rhombohedral BaLa2Ir [R3m] was studied in HSE06, where its near-Fermi-level density of states (DOS, window half-width ≈ 0.2 eV) equals 0.817 states/eV per atom and its ⟨vF⟩ equals 3.427 10⁵ m/s.
Within r2SCAN+D3(BJ), cubic Ir2CuSn [Fm-3m] is found to have a near-Fermi-level density of states (DOS, window half-width ≈ 0.2 eV) of 0.312 states/eV per atom and a ⟨vF⟩ of 7.387 10⁵ m/s.
Within HSE06, hexagonal InYO2 [P6_3/mmc] is found to have a near-Fermi-level density of states (DOS, window half-width ≈ 0.2 eV) of 0.125 states/eV per atom.
BaPdGe3 [I4mm] (-3% uniaxial strain along [110]) was studied in optB88-vdW, where its near-Fermi-level density of states (DOS, window half-width ≈ 0.2 eV) equals 0.405 states/eV per atom, its total energy per atom referenced to zero strain equals 5.300 meV atom⁻¹ and its applied uniaxial stress (σ > 0 for tension) equals -2.549 GPa.
Within HSE06, hexagonal TaTiSi [P-62m] (using the ZrTiSi cell parameters) is found to have a near-Fermi-level density of states (DOS, window half-width ≈ 0.2 eV) of 0.476 states/eV per atom.
monoclinic Sc4SbTe4 [C2/m] was studied in OFR2, where its near-Fermi-level density of states (DOS, window half-width ≈ 0.2 eV) equals 0.362 states/eV per atom.
orthorhombic WPd2 [Immm] ((001) biaxial strain, ε = +1%) was studied in r2SCAN+D3(BJ), where its near-Fermi-level density of states (DOS, window half-width ≈ 0.2 eV) equals 0.534 states/eV per atom, its ⟨vF⟩ equals 5.345 10⁵ m/s, its total energy per atom referenced to zero strain equals 4.720 meV atom⁻¹ and its mean biaxial stress (tension positive) equals 5.113 GPa.
Within HSE06, orthorhombic Sc4CS2 [Cmmm] is found to have a near-Fermi-level density of states (DOS, window half-width ≈ 0.2 eV) of 0.369 states/eV per atom.
Within PBEsol, Sb4GaNAs4 [I-4] is found to have a near-Fermi-level density of states (DOS, window half-width ≈ 0.2 eV) of 0.223 states/eV per atom, a Hill shear modulus of 12.75 GPa, a Young's modulus (Voigt–Reuss–Hill average) of 35.15 GPa, an elastic stiffness coefficient c11 of 61.59 GPa, an elastic stiffness coefficient c12 of 31.36 GPa and an elastic stiffness coefficient c13 of 42.35 GPa.
Within PBEsol, tetragonal ZrPt8 [I4/mmm] is found to have a near-Fermi-level density of states (DOS, window half-width ≈ 0.2 eV) of 0.909 states/eV per atom.
α-Ti [P6_3/mmc] ((10-10) biaxial strain, ε = -1.2%) was studied in HSE06, where its near-Fermi-level density of states (DOS, window half-width ≈ 0.2 eV) equals 0.570 states/eV per atom, its ⟨vF⟩ equals 4.244 10⁵ m/s, its total energy per atom referenced to zero strain equals 3.264 meV atom⁻¹ and its mean biaxial stress (tension positive) equals -2.509 GPa.
InAuSb2 [P3m1] was studied in PBEsol, where its near-Fermi-level density of states (DOS, window half-width ≈ 0.2 eV) equals 0.537 states/eV per atom, its ⟨vF⟩ equals 6.472 10⁵ m/s, its elastic stiffness coefficient c11 equals 46.65 GPa, its elastic stiffness coefficient c12 equals 46.02 GPa, its elastic stiffness coefficient c13 equals 50.93 GPa and its elastic stiffness coefficient c33 equals 94.20 GPa.
Within MS-PBEl, orthorhombic Ag3CuNi2Sn2 [Amm2] is found to have a near-Fermi-level density of states (DOS, window half-width ≈ 0.2 eV) of 0.459 states/eV per atom.
Within r2SCAN+D3(BJ), NaRhF6 [R-3] (-2.4% biaxial strain in the (0001) plane) is found to have a near-Fermi-level density of states (DOS, window half-width ≈ 0.2 eV) of 0.670 states/eV per atom, a spin polarisation in the vicinity of the Fermi level of -100 %, a maximum atom-resolved spin moment of 1.095 Bohr magnetons, a total energy per atom referenced to zero strain of 1.235 meV atom⁻¹ and a mean biaxial stress (tension positive) of -0.743 GPa.
Within mBEEF, tetragonal NbSiC [P4/nmm] is found to have a near-Fermi-level density of states (DOS, window half-width ≈ 0.2 eV) of 0.442 states/eV per atom.
Within HSE06, cubic ZrAgCu4 [F-43m] is found to have a near-Fermi-level density of states (DOS, window half-width ≈ 0.2 eV) of 0.415 states/eV per atom.
Within vdW-DF-C09, rhombohedral BaIr2Co [R3m] is found to have a near-Fermi-level density of states (DOS, window half-width ≈ 0.2 eV) of 0.942 states/eV per atom, a ⟨vF⟩ of 2.615 10⁵ m/s, a spin polarisation in the vicinity of the Fermi level of -12.73 % and a maximum atom-resolved spin moment of 1.464 Bohr magnetons.
rhombohedral Ti3Ru4Ir [R-3m] was studied in HSE06, where its near-Fermi-level density of states (DOS, window half-width ≈ 0.2 eV) equals 0.463 states/eV per atom.
TiZrB4 [P6/mmm] was studied in HSE06, where its near-Fermi-level density of states (DOS, window half-width ≈ 0.2 eV) equals 0.105 states/eV per atom.
Within HSE06, tetragonal TiZnBi [I4/mmm] (under +1.8% shear between [110] and [001]) is found to have a near-Fermi-level density of states (DOS, window half-width ≈ 0.2 eV) of 0.414 states/eV per atom, a total energy per atom referenced to zero strain of 0.924 meV atom⁻¹ and a shear stress of 0.809 GPa.
cubic V [Fd-3m] was studied in r2SCAN, where its near-Fermi-level density of states (DOS, window half-width ≈ 0.2 eV) equals 1.404 states/eV per atom, its Drude plasma energy ħω_p averaged over directions equals 3.487 eV and its product of resistivity and electron mean free path, averaged over directions equals 9.967 10⁻¹⁶ Ω m². Experimentally, V (Im-3m) has a plasma energy of 5.16 eV (Drude fit by eye to infrared optical constants).
tetragonal Zn3In [I4/mmm] was studied in HSEsol+SOC, where its near-Fermi-level density of states (DOS, window half-width ≈ 0.2 eV) equals 0.275 states/eV per atom.
Within r2SCAN, CaLaGa4 [Imm2] is found to have a near-Fermi-level density of states (DOS, window half-width ≈ 0.2 eV) of 0.432 states/eV per atom.
Within MS-PBEl, tetragonal AuCuZnAl [P4mm] is found to have a near-Fermi-level density of states (DOS, window half-width ≈ 0.2 eV) of 0.235 states/eV per atom and a ⟨vF⟩ of 10.25 10⁵ m/s.